DFT results

## alpha-cobalt (P63/mmc), (0001) surface plane, 7.9-Å-thick slab
GGA-PBEsol results
theoretical bandgap: 0.0 eV
experiment: bulk Co (P63/mmc): band gap 0 eV (a metal, no gap)

## La2S2Te (Fmmm)
GGA-PBEsol results
theoretical bandgap: 1.1 eV

## ordered AlP0.5Sb0.5 (R3m), (11-20) surface plane, 8.2-Å-thick slab
r²SCAN results
theoretical bandgap: 1.1 eV

## B2NP (R3m), (11-20) surface plane, 8.7-Å-thick slab
PW91 results
theoretical bandgap: 0.2 eV

## CuNa2O2 (Immm), (0 1 0) surface plane, 4.5-Å-thick slab
r²SCAN results
theoretical bandgap: 0.0 eV

## ordered Hf0.5Ti0.5Ge (Amm2), (0 1 0) surface plane, 7.5-Å-thick slab
GGA-PBEsol results
theoretical bandgap: 0.0 eV

## rock-salt LaN (Fm-3m)
optB88-vdW results
theoretical bandgap: 0.0 eV

## β-Ge3N4 (P63/m)
HSE06@PBE results
theoretical bandgap: 3.6 eV

## stishovite (SiO2) (P42/mnm), (001) surface, 8.1 Å film
HSE06@PBE results
theoretical bandgap: 4.4 eV
experiment: bulk SiO2 (P42/mnm): optical gap 8.75 eV (single crystal, 290 K, optical absorption threshold)

## NbTaHfC3 (I4mm)
r²SCAN results
theoretical bandgap: 0.0 eV

## Sb6Se2Te7 (C2/m), sheet, 2 layers
HSE results
theoretical bandgap: 0.8 eV

## VTaO5 (P21/m), (0 1 0) surface plane, 7.5-Å-thick slab
r²SCAN results
theoretical bandgap: 2.0 eV

## MoSi (P213), (0 0 1) surface plane, 9.8-Å-thick slab
GGA-PBE results
theoretical bandgap: 0.0 eV

## CdI2-type tin diselenide, two-dimensional crystal, 4-layer stack
PBE+D3(BJ) results
theoretical bandgap: 0.6 eV
experiment: bulk SnSe2 (1T layered hexagonal (trigonal), P-3m1): band gap 1.0 eV (optical absorption)

## ScAl3N4 (P3m1), (11-20) surface, 4.8 Å film
HSE results
theoretical bandgap: 3.0 eV

## Ga3AlP4 (Amm2)
GW (G₀W₀@PBE) results
theoretical bandgap: 2.1 eV

## Hg2CdMgTe4 (Pmm2)
r²SCANh results
theoretical bandgap: 1.1 eV

## zinc sulfide (ZnS), (110)-oriented slab, thickness ~10 Å, Te replacing the outermost S atoms
GGA-PBEsol results
theoretical bandgap: 1.2 eV

## Na2TaNbO6 (R-3), (11-20) surface, 8.3 Å film
GGA-PBE results
theoretical bandgap: 2.5 eV

## wurtzite cadmium telluride (P63mc), (11-20) surface plane, 13.8-Å-thick slab
SCAN results
theoretical bandgap: 1.6 eV
experiment: CdTe (P63mc): band gap 1.47 eV (film, UV-Vis absorption)

## silver (Ag) (Fm-3m), (1 1 0) surface plane, 13.2-Å-thick slab
SCC-DFTB (tight binding) results
theoretical bandgap: 0.0 eV
experiment: bulk Ag (Fm-3m): band gap 0 eV (a metal, no gap)

## gamma''-iron mononitride
revPBE results
remark: doubtful
theoretical bandgap: 0.0 eV

## CoIn2Na3O6 (C2/m), (0 1 0) surface plane, 4.7-Å-thick slab
LDA results
theoretical bandgap: 0.3 eV

## ordered In0.5Ga0.5S (R3m), two-dimensional crystal, 1-layer slab
PBE+D3 results
theoretical bandgap: 1.9 eV

## tin monosulfide (SnS) (Pnma), (0 1 0) surface plane, 8.0-Å-thick slab
GGA-PBEsol results
theoretical bandgap: 1.1 eV
experiment: bulk SnS (orthorhombic (GeS-type, Pnma)): band gap 1.16 eV (single crystal, 20 K, x-polarised optical absorption)

## MoAsI (R3m), two-dimensional crystal, 2-layer stack
PBE+D3(BJ) results
theoretical bandgap: 0.0 eV

## GeSi2O6 (C2)
optB88-vdW results
theoretical bandgap: 4.3 eV

## Y3In2Ga2AlN8 (C222)
GGA-PBEsol results
theoretical bandgap: 0.8 eV

## ordered Cd0.5Zn0.5O (R3m), (11-20) surface plane, 8.4-Å-thick slab
GGA-PBEsol results
theoretical bandgap: 0.8 eV

## ordered Sn0.5Ge0.5O2 (Pmn21), (0 1 0) surface plane, 9.3-Å-thick slab
HSE06@PBE results
theoretical bandgap: 3.0 eV

## ordered K0.5Na0.5F (R-3m), (11-20) surface plane, 3.5-Å-thick slab
HSE06@PBE results
theoretical bandgap: 7.0 eV

## SnSb2Te4 (R-3m), two-dimensional crystal, 1-layer slab
HSEsol results
theoretical bandgap: 0.8 eV